DFT results

[GGA-PBE] β-HgS (F-43m), on the lattice of CdS: incompressibility = 63 GPa [measured: HgS (P3221): bulk modulus = 19.4 GPa (powder, high-pressure X-ray diffraction to 20 GPa)]
[GGA-PBE] tetragonal As2CdPb (#115): incompressibility = 42 GPa
[PBE+D3(BJ)] orthorhombic AlIO (#59): incompressibility = 48 GPa
[PET-OMat-S+D3(BJ) (machine-learned potential)] tetragonal BiF5 (#87): incompressibility = 23 GPa
[PET-OMat-S (machine-learned potential)] face-centered cubic Al: incompressibility = 76 GPa [measured: bulk modulus = 70 GPa (typical value)]
[GGA-PBE] NaCl-type BaSe: incompressibility = 36 GPa [measured: bulk modulus = 39.6 GPa (298 K, isothermal)]
[DFT-LDA] Cd3HgSe4 (P-43m): incompressibility = 56 GPa
[SevenNet-0 (machine-learned potential)] monoclinic Bi2O8SbTa (#8): incompressibility = 80 GPa